Simulation summary

orthorhombic ordered CsSe0.5S0.5 in Imm2, No. 44; DFT-HSE06; calculated energy gap 2.5 eV
rhombohedral ZnGaPS in R3m, No. 160; r²SCAN+rVV10; formation energy from the elements -0.7 eV atom⁻¹
LiAlW2O8 in C2/c; DFT-r2SCAN; formation energy from the elements -2.6 eV atom⁻¹
Fe2PbAs2 in Pm; DFT-r2SCAN; calculated density 7.75 g/cm³; energy of cohesion 3.60 eV atom⁻¹
ZrN gate on the HfO2/SiO2 dielectric bilayer (1.8 nm/0.7 nm) with 3 O-plane and 4 contact-plane sites unoccupied and a cap plane containing 1 aluminum and 1 yttrium atoms; PBEsol rigid separation; work of separation (WoS) 7.81 J/m2
monoclinic MgWO4·H2O in C2/c, No. 15; DFT-r2SCAN; calculated direct gap Eg^dir 5.36 eV
(121)-oriented orthorhombic Zr3Cu4Ge4 surface in Immm, No. 71; DFT-r2SCAN; specific surface energy 1.2 J/m2
tetragonal MnClF in P4/mmm, No. 123; r²SCAN+rVV10; magnetic moment 0.0 μB per atom
NaEr(PO4)F in C2/m; DFT-r2SCAN; volume 12 A^3/atom [measured: volume = 11.95 Å³/atom (diffraction)]
Rh(100) exposed to Cu at a flux of 0.03 ML/s at 400 K; DFT-PBE; terrace migration barrier 0.592 eV
rhombohedral Ca2Th3C4 in R-3m, No. 166; the learned potential PET-MAD, at its own relaxed structure and not DFT's; MLIP-relaxed volume 20.99 A^3/atom; MLIP formation energy (MLIP-relaxed structures) -0.272 eV atom⁻¹; ML-potential decomposition energy (negative if stable, all structures relaxed with the same potential) 102 meV atom⁻¹
Ba3CaNd8Pd4O20 in I4; DFT-r2SCAN (remark: 4f moments left out); magnetic moment 0.0 μB per atom
tetragonal BeGaAlTe4 in I-4, No. 82; r²SCAN+rVV10; calculated density 5.12 g/cm³; energy of cohesion 3.42 eV atom⁻¹
orthorhombic LuSeCl in Pmmn, No. 59; r²SCAN+rVV10; formation energy from the elements -2.3 eV atom⁻¹
LaBi2 in I4/mmm, (110) surface; r²SCAN+rVV10; specific surface energy 0.7 J/m2
TaC on 2.75 nm HfO2 and 0.5 nm SiO2, oxygen plane with 3 N, contact plane with 1 Nb and 3 Ru; drift-diffusion with the PBEsol/HSE06 barrier; threshold voltage 0.393 V; channel carrier density ns 4.49 10¹²/cm²
monoclinic Cd4SiSe6 in Cc, No. 9, H interstitial; the study of a defect (r²SCAN+rVV10, against HSE06's band edges); defect formation energy of interstitial hydrogen in the +1 charge state for EF at the top of the valence band 0.07 eV; E_f(defect) at EF = (EV + EC)/2 for the most favorable chemical potentials 0.97 eV
orthorhombic HfNF in Fddd, No. 70; DFT-HSE06; calculated energy gap 4.1 eV
CsOsSn4 in I4/mcm, (001) surface; DFT-PBE; specific surface energy 0.2 J/m2
trigonal K2B3ON3 in P321, No. 150; r²SCAN+rVV10; magnetic moment 0.0 μB per atom
tetragonal CuBe2AlTe4 in I-42m, No. 121; DFT-HSE06; calculated energy gap 2.3 eV
BaGeCl4 in C2/c; vdW-DF-cx; magnetic moment 0.0 μB per atom
Si: silicon with 2 C added and 4 Si removed, in charge state −2, structure 9d3a9b; our DFT code (PBEsol); ΔE vs. initial structure 0.00 eV
cubic TlInCl2 in Fm-3m, No. 225; r²SCAN+rVV10; volume 27 A^3/atom
Ba2Rh3Ga in R-3m; DFT-r2SCAN; calculated density 8.81 g/cm³; energy relative to competing phases 57 meV atom⁻¹; energy of cohesion 4.25 eV atom⁻¹; electronic density of states at the Fermi level N(EF) 0.35 per eV per atom
Hg2Cd3Cl10 in R-3m, (0001) surface; r²SCAN+rVV10; VBM depth below vacuum 8.3 eV
trigonal V2Si2O9 in P3m1, No. 156; DFT-r2SCAN; high-frequency dielectric constant ε∞ (r2SCAN) 2.61
CdTe:Ag ([Ag] = 10^16.9 cm⁻³, growth temperature 620 °C, anion share 1); VASP (PBEsol); common logarithm of the number of holes per cubic centimeter 17.39; acceptor binding energy 0.0528 eV; log10 of the compensating charge density in cm⁻³ 12.55; dopant supersaturation -0.812 eV
NaScO2 in P63/mmc; DFT-r2SCAN; volume 12 A^3/atom [measured: NaScO2 (R-3m): volume = 11.77 Å³/atom (diffraction)]
Ir/Re/Ru(0001) at 45 °C and 100 Pa; RPBE; lowest swap energy with the first subsurface layer 0.34 eV; Ea(OH + H) 0.51 eV
spinel cadmium indate; DFT-HSE06; calculated direct gap Eg^dir 2.61 eV
monoclinic Tb2ErNi2 in C2/m, No. 12; DFT-r2SCAN; calculated density 9.04 g/cm³; energy relative to competing phases 10 meV atom⁻¹; electronic density of states at the Fermi level N(EF) 0.71 per eV per atom